Computed values

We ran PBE on Ir7LaCa in R-3m, no. 166 and found that its enthalpy of formation is -0.34 eV per atom.
When Cr3Si11O16Se9 in R-3m, no. 166 is calculated with r2SCAN+rVV10, the enthalpy of formation is -2.10 eV per atom.
We ran r2SCAN+rVV10 on K3BiBr6 in R3 and found that its enthalpy of formation is -1.52 eV per atom.
When Mg2SrBr6 in R-3, no. 148 is calculated with HSE06+D3, the enthalpy of formation is -1.87 eV per atom.
When VSnCsSe4 in P21, no. 4 is calculated with r2SCAN+rVV10, the enthalpy of formation is -0.87 eV per atom.
We ran HSE06 on TiTeI2 in C2/m, no. 12 and found that its enthalpy of formation is -0.81 eV per atom.
We ran r2SCAN on Ni3Co2CaP3 in Cmcm, no. 63 and found that its enthalpy of formation is -0.73 eV per atom.
When MgCaLi2N2 in P21/m, no. 11 is calculated with r2SCAN, the enthalpy of formation is -0.74 eV per atom.
We ran r2SCAN on Li6NBr3 in I4/m, no. 87 and found that its enthalpy of formation is -1.22 eV per atom.
When Fe2VO5 in Cmc21 is calculated with r2SCAN+U, the enthalpy of formation is -1.94 eV per atom.
When Mn2LaGe2 in I4/mmm, no. 139 is calculated with PBEsol, the enthalpy of formation is -0.44 eV per atom.
When Sn4SF6 in R3, no. 146 is calculated with rev-vdW-DF2, the enthalpy of formation is -1.99 eV per atom.
When Au2BaSiS4 in I222, no. 23 is calculated with r2SCAN+rVV10, the enthalpy of formation is -0.98 eV per atom.
Experimentally, BaSeO4 (Pnma) has a formation enthalpy of -1144 kJ/mol (298.15 K, calorimetry of Selivanova et al.). We ran HSE06 on barite-type BaSeO4 and found that its enthalpy of formation is -1.76 eV per atom.
We ran PBE on AlCs3F6 in Fm-3m, no. 225 and found that its enthalpy of formation is -3.12 eV per atom.
When FeCuCsF6 in C2/m, no. 12 is calculated with r2SCAN+U, the enthalpy of formation is -2.52 eV per atom.